DFT results

## rhombohedral HgGa2Se2 (space group R-3m, rhombohedral)
r²SCAN results
r2SCAN-calculated ε_inf: 7.47

## orthorhombic BaCd2Sb2 (space group Pnma, orthorhombic)
G0W0 with spin-orbit coupling results
theoretical electronic band gap: 0.56 eV

## type-VIII clathrate Sn
HSE results
theoretical electronic band gap: 1.09 eV
experiment: Sn (Fd-3m): band gap = 0 eV (at an unstated temperature)

## ZrTe2S (space group P21/m), (101) surface
r²SCAN+D4 results
remark: perhaps lowered by a distortion
surface energy per unit area: 0.20 J/m²

## triclinic LuCuO3 (space group P-1, triclinic)
r²SCAN+U+rVV10 results
theoretical smallest direct band-gap energy Eg,dir: 0.57 eV
theoretical band gap with SOC: 0.33 eV

## monoclinic Li3LuAt6 (space group C2/m, monoclinic)
r²SCAN+rVV10 results
formation energy: -1.19 eV per atom

## rhombohedral NiTiO3 (space group R3c, rhombohedral)
derived from displacements and Berry phases for the dielectric response (r²SCAN+U) results
average polar-mode frequency ⟨ω⟩: 305 1/cm

## monoclinic Tl2Sn2S5 (space group C2/c, monoclinic), temperature: 300
r²SCAN+rVV10 results
max. principal κL (300 K, BTE, r2SCAN): 0.87 W/(m K)
κL (avg., isotopically pure, 300 K, r2SCAN-BTE): 0.72 W/(m K)
four-phonon (4ph) share of scattering among the phonons responsible for heat transport at room temperature from the Peierls–Boltzmann equation in r2SCAN: 16.0 %
phonon mean free path at 50% cumulative lattice thermal conductivity at room temperature (BTE, r2SCAN): 18.4 nm
a-axis lattice thermal conductivity at room temperature (r2SCAN, phonon BTE): 0.76 W/(m K)
component of the lattice thermal conductivity tensor along b at room temperature (DFT-r2SCAN, BTE): 0.55 W/(m K)

## monoclinic Zr3NbO3NS4 (space group P2_1, monoclinic)
r²SCAN results
theoretical smallest direct band-gap energy Eg,dir: 2.13 eV

## hexagonal Y5As3 (space group P6_3/mcm, hexagonal)
r²SCAN results
hyperbolic window width ΔE: 0.00 eV
C*: 7
L* colour parameter: 67
a*: 5
CIE b*: 4
lowest principal plasma energy: 2.14 eV

## LaCuO3 (space group P21/c), (30-2) surface
r²SCAN+U results
ionization potential: 5.02 eV

## Ba16CuZn3Ga4N16 (space group Imm2)
r²SCAN results
main component Vzz of the gallium EFG tensor: -20.50 10²¹ V/m²
field-gradient asymmetry (Vxx − Vyy)/Vzz at the Ga nucleus: 0.64
ν_NQR(⁶⁹Ga): 45.17 MHz
CQ(⁶⁹Ga): 84.77 MHz

## CuHgInTe3 (space group P2221), temperature: 300
Boltzmann equation in r²SCAN results
mean phonon Γ/ω (r2SCAN, 300 K): 3.8 %
relative coherence contribution to the lattice thermal conductivity at room temperature (BTE, r2SCAN): 13.12 %

## rhombohedral CdNiO3 (space group R-3, rhombohedral)
r²SCAN+U+rVV10 results
incompressibility: 181 GPa

## tetragonal ordered ZnGe0.5Si0.5As2(211) surface (space group I-4, tetragonal)
r²SCAN results
surface energy per unit area: 0.85 J/m²

## tetragonal CuAuGa2Te4 (space group I-4, tetragonal), temperature: 300
r²SCAN results
max. principal κL (300 K, BTE, r2SCAN): 1.63 W/(m K)
κL (avg., isotopically pure, 300 K, r2SCAN-BTE): 1.56 W/(m K)
four-phonon (4ph) share of scattering among the phonons responsible for heat transport at room temperature from the Peierls–Boltzmann equation in r2SCAN: 25.5 %
phonon mean free path at 50% cumulative lattice thermal conductivity at room temperature (BTE, r2SCAN): 41.6 nm
a-axis lattice thermal conductivity at room temperature (r2SCAN, phonon BTE): 1.63 W/(m K)
component of the lattice thermal conductivity tensor along b at room temperature (DFT-r2SCAN, BTE): 1.63 W/(m K)

## Rh5AgIn4 (space group P4/m)
r²SCAN, with independent particles results
thin-film extinction coefficient (k) at λ = 193 nm: 1.56
real part of the film's complex refractive index at 193 nm: 2.28
absorber thickness for OD = 3 at λ = 193 nm: 67 nm

## SrLu2H4O2 (space group P-3m1)
r²SCAN, without spin-orbit coupling, over all directions results
average electron effective mass: 0.89 m₀

## monoclinic BaTh2O5 (space group P2_1/c, monoclinic), NSP calculation
HSE results
formation energy: -3.60 eV per atom

## monoclinic CaAg11Al (space group C2/m, monoclinic)
r²SCAN results
r2SCAN plasma frequency: 5.72 eV
300 K resistivity of 8-nm-wide square nanowires calculated with the r²SCAN functional: 24.0 micro-ohm cm
ρph(77 K) from Ziman's formula with r2SCAN: 2.04 micro-ohm cm
Drude relaxation time at room temperature (r2SCAN): 14.8 fs
temperature coefficient of resistivity (TCR) due to electron-phonon scattering at room temperature, calculated with r2SCAN: 0.348 % per K
ρ_max/ρ_min over crystal directions in r2SCAN: 1.39

## cubic Cu3WO6 (space group Pa-3, cubic), temperature: 300
Boltzmann equation in PET-OMat, on a structure that the potential relaxed and DFT didn't results
MLIP-BTE ⟨κ_lat⟩ at room temperature: 1.57 W/(m K)
κL along the highest-κL direction (BTE, MLIP, 300 K): 1.57 W/(m K)
smallest principal value of the MLIP-based BTE lattice thermal conductivity tensor at room temperature: 1.57 W/(m K)
lattice thermal conductivity anisotropy ratio κ_max/κ_min at room temperature (BTE, machine-learned potential): 1.00
directionally averaged lattice thermal conductivity κL of the isotopically pure crystal at room temperature from the phonon BTE with an ML potential: 1.57 W/(m K)
phonon ⟨Γ/ω⟩ at room temperature (MLIP, BTE): 5.27 %

## cubic MgSc2S4 (space group Fd-3m, cubic)
r²SCAN results
total magnetic moment per atom: 0.00 Bohr magnetons per atom

## ScGaTi2TaSbO12 (space group Cm)
r²SCAN results
mean atomic volume: 11.0 Å3/atom

## tetragonal ScMnCo4Sn2 (space group I4_1/amd, tetragonal)
GGA-PBEsol results
total magnetic moment per atom: 0.76 Bohr magnetons per atom

## rhombohedral Mg2CdB2 (space group R-3m, rhombohedral)
r²SCAN+rVV10 results
incompressibility: 89 GPa

## trigonal Ni3Ga5Ge (space group P3m1, trigonal)
r²SCAN results
density: 7.43 g/cm^3
ΔE vs. competing phases: 52 meV/atom
cohesion energy: 3.87 eV per atom
DOS(EF): 0.36 per eV per atom

## monoclinic Sr3MgGe2O8 (space group C2/c, monoclinic)
r²SCAN results
incompressibility: 98 GPa

## orthorhombic ZrNb2Ge6 (space group C222, orthorhombic)
r²SCAN results
mean atomic volume: 16.8 Å3/atom

## orthorhombic Sc2Te3(001) surface (space group Fddd, orthorhombic)
r²SCAN results
surface energy per unit area: 0.36 J/m²

## cubic Sc2TcAl (space group Fm-3m, cubic)
r²SCAN+rVV10 results
mean atomic volume: 17.8 Å3/atom

## AlCr(BO3)2 (space group R-3)
r²SCAN+U results
density: 3.94 g/cm^3
ΔE vs. competing phases: 0 meV/atom

## orthorhombic Ge3SbO8 (space group Immm, orthorhombic)
G0W0 from r²SCAN results
Fermi-level band narrowing in r2SCAN-based single-shot GW: -6 %
occupied band width W_occ (G0W0 starting from r²SCAN): 3.07 eV
quasiparticle renormalization factor Z at EF from G₀W₀ on top of r²SCAN: 0.62